When SrAg2GeS2Se2 (space group C2, No. 5) is calculated with PET-OMAD-S (machine-learned potential), the volume is 23.2 Å3/atom.
Measurements on HfB2 (P6/mmm) find a volume of 9.90 Å³/atom (diffraction). When hexagonal HfB2 is calculated with DFT (LDA), the volume is 9.5 Å3/atom.
We ran PET-MAD-S 1.6 (machine-learned potential) on ordered Zr0.5Ti0.5Si0.75Ge0.25Te (space group C2, No. 5) (remark: doubtful: it relaxed to a cell whose proportions differ from the given one's by over 8%) and found that its volume is 21.9 Å3/atom.
When C10H12Sb2O4 (space group P-1, No. 2) is calculated with HSE06+D3(BJ), the volume is 11.6 Å3/atom.
We ran DFT (PBEsol) on Sr2TaNO3 (space group Immm, No. 71) (-1.5% biaxial strain in the (001) plane) and found that its volume is 14.2 Å3/atom.
In experiments on Fe3Ge (P63/mmc), the volume is 12.21 Å³/atom (diffraction). We ran DFT (PBEsol) on Fe3Ge (space group Pm-3n, No. 223) and found that its volume is 11.8 Å3/atom.
When NaLaHf2O6 (space group R3, No. 146) is calculated with DFT (r2SCAN), the volume is 13.3 Å3/atom.
When FrKMnF5 (space group Pmmm, No. 47) is calculated with hybrid DFT (HSE06), the volume is 20.5 Å3/atom.